crystal; symmetry; system; method; remark; result; experiment
beta-trilithium vanadate; -; -; PET-OMAD-S (machine-learned potential); -; cell volume per atom 10.5 Å^3/atom; volume 10.65 Å³/atom (diffraction)
orthorhombic HfO8Ti2Zr; C222, orthorhombic; uniaxial strain ∥ [001]: +3.6%; PBEsol; -; "unit-cell edge length a 5.398 angstrom; b-axis length 9.966 angstrom; unit cell dimension c 5.693 angstrom; volumetric mass density 5.351 g/cm³; nearest-neighbor distance averaged over all atoms 1.981 angstrom; min. Zr–1NN distance 2.037 angstrom"; -
Au2SiP2; Cmcm; at 1.5 GPa; PET-OMAD-S (machine-learned potential); -; cell volume per atom 18.8 Å^3/atom; -
rhombohedral BrPRbSc; R3m, rhombohedral; -; PBE; -; total (electronic + ionic) dielectric constant 14.3; -
orthorhombic CaMoO3; Cmcm, orthorhombic; -; PET-OMat-S (machine-learned potential); "doubtful: it relaxed to a cell whose proportions differ from the given one's by over 8%; without LO-TO splitting"; highest phonon wavenumber at q = 0 (without LO–TO splitting) 643 1/cm; -
tetragonal PbTiO3; P4mm; -3.6% biaxial strain in the (110) plane; vdW-DF-cx; -; mh* (harmonic average over directions) 0.512 m₀; -
monoclinic Al4GaInN6; Cm, monoclinic; -; PET-MAD-S 1.6 (machine-learned potential); without LO-TO splitting; highest phonon wavenumber at q = 0 (without LO–TO splitting) 815 1/cm; -
monoclinic CuAlBr4 (cuprous aluminum tetrabromide); C2/m, monoclinic; -; MACE-MPA-0+D3(BJ) (machine-learned potential); -; softest optical mode frequency at q = 0 (negative if unstable) 44.69 1/cm; -